First-principles data

Calculations on Na2HgSiSe4 (I-42m) with r²SCAN yield an atomic volume of 24.2 Å^3/atom.
Calculations on BaSrLi (I4mm) with GGA-PBEsol yield an atomic volume of 44.0 Å^3/atom.
With r²SCAN, we obtain for trigonal CdZnSSe (P3m1) an atomic volume of 24.0 Å^3/atom.
Calculations on Si2Te3S (C2) with PET-OMAD-S (machine-learned potential) (remark: doubtful: it relaxed to a cell whose proportions differ from the given one's by over 8%) yield an atomic volume of 29.3 Å^3/atom.
Calculations on TaNb2 (Cmcm) with SCAN+rVV10 yield an atomic volume of 17.7 Å^3/atom.
Calculations on tetragonal Co2PtNi (I4/mmm) with HISS yield an atomic volume of 13.5 Å^3/atom.
With LDA, we obtain for cubic FeSi (Pm-3m) (+1% equibiaxial strain in (110)) an atomic volume of 10.2 Å^3/atom.
With PET-OMat-S (machine-learned potential), we obtain for orthorhombic BeCd4Se3Te2 (Imm2) an atomic volume of 29.5 Å^3/atom.
Calculations on CsLi2BiBr6 (R-3) with PET-MAD-S 1.6 (machine-learned potential) yield an atomic volume of 37.1 Å^3/atom.
Calculations on Ir4Cu3 (R3) (at 10 GPa) with CHGNet 0.3.0 (machine-learned potential) yield an atomic volume of 13.2 Å^3/atom.
Calculations on Mn2BiS (C2/m) with HSEsol yield an atomic volume of 20.8 Å^3/atom.
Calculations on orthorhombic NbAl2 (Pmmn) with MACE-MPA-0 (machine-learned potential) yield an atomic volume of 16.5 Å^3/atom.
With r2SCAN+D4, we obtain for orthorhombic Ga5P2Sb3 (Imm2) an atomic volume of 24.7 Å^3/atom.
Experimentally, unstrained BP (F-43m) has a volume of 11.77 Å³/atom (diffraction). With PET-MAD-S 1.6 (machine-learned potential), we obtain for zinc-blende BP (F-43m) (-1% uniaxial strain along [110]) an atomic volume of 11.6 Å^3/atom.
With GGA-PBEsol, we obtain for orthorhombic SrMg2Au (Cmcm) an atomic volume of 25.4 Å^3/atom.
In the lab, Ta3Sn (Pm-3n) shows a volume of 18.36 Å³/atom (diffraction). With PET-OMat-S (machine-learned potential), we obtain for A15 Ta3Sn an atomic volume of 18.8 Å^3/atom.